Simulation summary

Q: What does WC give for Fe2PtNi in P4/mmm?
A: The magnetic moment per atom is 1.6 μB per atom.

Q: What does DFT (r2SCAN) give for SnVSe$_2$S$_2$ in Pm ((1+1) SL)?
A: The magnetic moment per atom is 0.2 μB per atom.

Q: What does TPSS give for MgFeS2O8 in C2/m (1 + 1 superlattice)?
A: The magnetic moment per atom is 0.3 μB per atom.

Task: estimate the DFT (PBEsol) result for NiCuFe$_2$ in P4/mmm.
Answer: magnetic moment per atom 1.5 μB per atom

Task: estimate the DFT-LDA result for Heusler SnCo$_2$Ti.
Answer: magnetic moment per atom 0.4 μB per atom
In experiments on it, the saturation moment per atom is 0.5275 μB.

Task: estimate the DFT (PBEsol) result for Co$_3$Si$_2$ in P$\bar{6}$m2.
Answer: magnetic moment per atom 0.2 μB per atom

Task: estimate the SCAN result for Zn$_2$AuAgCo$_4$ in P2/m ((1+1) SL).
Answer: magnetic moment per atom 0.9 μB per atom

Q: What does revPBE give for an ultrathin sheet of VSSe (2L, θ = 180°, Se atop Se)?
A: The magnetic moment per atom is 0.2 μB per atom.